C₆H₂Br₂N₂O (P2₁2₁2₁, #19) was studied in PET-OMat-S+D3(BJ) (machine-learned potential) (remark: doubtful: it relaxed to a cell whose proportions differ from the given one's by over 8%; without LO-TO splitting), where its maximum zone-center phonon frequency (no LO-TO splitting) equals 3173 cm^-1.

Within HSE06, BaMg2Si2O7 (C2/c) (remark: without LO-TO splitting) is found to have a maximum zone-center phonon frequency (no LO-TO splitting) of 1052 cm^-1.

Within MACE-MPA-0 (machine-learned potential), Cu₂ZnSnS₃Se (Cc, #9) (remark: without LO-TO splitting) is found to have a maximum zone-center phonon frequency (no LO-TO splitting) of 316 cm^-1.

In experiments on unstrained KZnF3 (Pm-3m), the highest zone-centre phonon is 408.1 cm⁻¹ (single crystal, infrared reflectivity at room temperature). perovskite KZnF₃ ((110) in-plane biaxial strain of +2.4%) was studied in PBEsol (remark: without LO-TO splitting), where its maximum zone-center phonon frequency (no LO-TO splitting) equals 419 cm^-1.

Si₄H₈N₂S₂ (C2/c, #15) was studied in rVV10 (remark: without LO-TO splitting), where its maximum zone-center phonon frequency (no LO-TO splitting) equals 2201 cm^-1.

Within MACE-MPA-0 (machine-learned potential), Sr₂AuAl (Amm2, #38) (remark: without LO-TO splitting) is found to have a maximum zone-center phonon frequency (no LO-TO splitting) of 241 cm^-1.

When Cl (Cmce) is measured, the highest zone-centre phonon is 540 cm⁻¹ (15 K, Raman spectroscopy). Cl (Cmce) was studied in HSE06+D3 (remark: without LO-TO splitting), where its maximum zone-center phonon frequency (no LO-TO splitting) equals 561 cm^-1.

SbPOCl₈ (Pnma, #62) (under an applied pressure of 1 GPa) was studied in r2SCAN+D3(BJ) (remark: without LO-TO splitting), where its maximum zone-center phonon frequency (no LO-TO splitting) equals 1150 cm^-1.

CuVF₆ (R3̄, #148) was studied in PET-MAD-S 1.6+D3(BJ) (machine-learned potential) (remark: without LO-TO splitting), where its maximum zone-center phonon frequency (no LO-TO splitting) equals 588 cm^-1.

Li₈In (I4/mmm, #139) was studied in AM05 (remark: without LO-TO splitting), where its maximum zone-center phonon frequency (no LO-TO splitting) equals 348 cm^-1.

Tl₂Li₂SeTe (P4mm, #99) was studied in SevenNet-0 (machine-learned potential) (remark: without LO-TO splitting), where its maximum zone-center phonon frequency (no LO-TO splitting) equals 271 cm^-1.

Within r2SCAN+D3(BJ), C₂H₆Hg₂O₆S₂ (C2/c, #15) (under an applied pressure of 3 GPa) (remark: without LO-TO splitting) is found to have a maximum zone-center phonon frequency (no LO-TO splitting) of 3198 cm^-1.

Within PET-OMat-S (machine-learned potential), NbNi₃Ge₂ (P6₃/mmc, #194) (remark: without LO-TO splitting) is found to have a maximum zone-center phonon frequency (no LO-TO splitting) of 268 cm^-1.

Cd2Hg5S7 (R3m) was studied in Stillinger-Weber (force field) (remark: without LO-TO splitting), where its maximum zone-center phonon frequency (no LO-TO splitting) equals 369 cm^-1.

RuPb2 (P4/mmm) was studied in MACE-MPA-0 (machine-learned potential) (remark: without LO-TO splitting), where its maximum zone-center phonon frequency (no LO-TO splitting) equals 126 cm^-1.

Within PBEsol, Na₂LuScTe₄ (P2/m, #10) (remark: without LO-TO splitting) is found to have a maximum zone-center phonon frequency (no LO-TO splitting) of 221 cm^-1.